{"compound": "Mg2ZnO3", "space_group": "P-3m1", "system": "-3.6% [0001] uniaxial strain", "method": "BLYP", "strain energy per atom [meV/atom]": 11.87, "uniaxial stress (tension positive) [GPa]": -9.931}
{"compound": "Na2MgF4", "space_group": "I4/mmm", "method": "PBE", "directional harmonic mean hole mass ⟨1/m_h*⟩⁻¹ [m_e]": 3.432}
{"compound": "PdPt", "space_group": "R-3m", "system": "keeping the PdNi lattice", "method": "LDA", "remark": "doubtful", "D(E) averaged from about 0.2 eV below to about 0.2 eV above E_F [states/eV per atom]": 1.324}
{"compound": "WC-type tantalum carbide", "method": "PBEsol", "formation energy [eV atom⁻¹]": -0.25, "measured": "TaC (Fm-3m): formation enthalpy -144 kJ/mol"}
{"compound": "CoNiSi4", "space_group": "P4/nmm", "method": "PBE", "formation energy [eV atom⁻¹]": -0.44}
{"compound": "indium monosulfide", "system": "2D form", "method": "GLLB-SC", "directional harmonic mean hole mass ⟨1/m_h*⟩⁻¹ [m_e]": 0.618}
{"compound": "TiW4Ru5", "space_group": "P4/mmm", "method": "revTPSS", "D(E) averaged from about 0.2 eV below to about 0.2 eV above E_F [states/eV per atom]": 0.839}
{"compound": "LaGaSc2O6", "space_group": "R3", "system": "(10-10) plane strained biaxially by -1.2%", "method": "PBE", "atomic volume [Å³/atom]": 12.2}
{"compound": "Zr3Si3N8", "space_group": "Pm", "method": "PBE", "remark": "doubtful", "directional harmonic mean hole mass ⟨1/m_h*⟩⁻¹ [m_e]": 1.565}
{"compound": "Sr2VP2O9", "space_group": "Cc", "method": "PBE+U", "largest single-site spin moment (m_max) [Bohr magnetons]": 1.060}
{"compound": "Cu3Co2Ni3", "space_group": "P-4m2", "method": "PET-OMat-S (machine-learned potential)", "bulk modulus B_0 [GPa]": 179}
{"compound": "PbSi4C4Sn", "space_group": "R3m", "method": "LAK", "remark": "doubtful", "D(E) averaged from about 0.2 eV below to about 0.2 eV above E_F [states/eV per atom]": 0.116}
{"compound": "CdHg3S3Te", "space_group": "P3m1", "method": "PET-OMAD-S (machine-learned potential)", "bulk modulus B_0 [GPa]": 52}
{"compound": "Gd2Mn17C3", "space_group": "R-3m", "method": "PBE+U", "formation energy [eV atom⁻¹]": -0.07}
{"compound": "BN", "system": "sheet, +1.2% uniaxial strain along a shortest lattice vector", "method": "PET-MAD-S 1.6 (machine-learned potential)", "strain energy per atom [meV/atom]": 3.036, "in-plane uniaxial stress (+ tensile, − compressive) [N/m]": 2.910}
{"compound": "zinc manganite", "space_group": "I4_1/amd", "system": "-2.4% [001] uniaxial strain", "method": "PBE", "remark": "not the ground state", "largest single-site spin moment (m_max) [Bohr magnetons]": 3.828}
{"compound": "Mo6PbS8", "space_group": "R-3", "method": "PBEsol", "formation energy [eV atom⁻¹]": -0.77}
{"compound": "titanium aluminide", "space_group": "P-6m2", "method": "LDA", "atomic volume [Å³/atom]": 15.7}
{"compound": "hcp yttrium", "space_group": "P6_3/mmc", "method": "PBE", "atomic volume [Å³/atom]": 32.8, "measured": "volume 33.01 Å³/atom (diffraction)"}
{"compound": "elpasolite (dipotassium sodium hexafluoroaluminate)", "system": "(110) plane strained biaxially by +3%", "method": "PBEsol", "calculated density [g/cc]": 2.890, "nearest-neighbor distance averaged over all atoms [Å]": 2.070, "shortest K nearest-neighbour distance [Å]": 2.825, "maximum first-shell bond length around potassium [Å]": 2.970, "ε_zz (z normal to the (110) plane) [%]": -1.922, "measured": "unstrained K2NaAlF6 (elpasolite, Fm-3m): density 2.99 g/cm³ (measured specific gravity)"}
{"compound": "ordered PbTi0.5Hf0.5O3", "space_group": "Amm2", "method": "PBEsol", "directional harmonic mean hole mass ⟨1/m_h*⟩⁻¹ [m_e]": 0.532}
{"compound": "BaSrRu2O6", "space_group": "Imm2", "system": "at 20 GPa", "method": "PBEsol", "lattice parameter along the a axis [Å]": 5.403, "unit-cell parameter b [Å]": 7.638, "c lattice constant [Å]": 5.461, "calculated density [g/cc]": 7.708, "nearest-neighbor distance averaged over all atoms [Å]": 2.039, "shortest O nearest-neighbour distance [Å]": 1.919}
{"compound": "Pd2Ni3", "space_group": "Immm", "system": "ferromagnetic", "method": "PBE", "magnetization M [μB/atom]": 0.56}
{"compound": "Ge2Ga2Te5", "space_group": "P-3m1", "method": "rVV10", "calculated density [g/cc]": 5.965, "nearest-neighbor distance averaged over all atoms [Å]": 2.887, "lattice parameter along the a axis [Å]": 4.207, "c lattice constant [Å]": 16.76, "Ga-site bond length averaged over the 6 nearest neighbours [Å]": 2.978}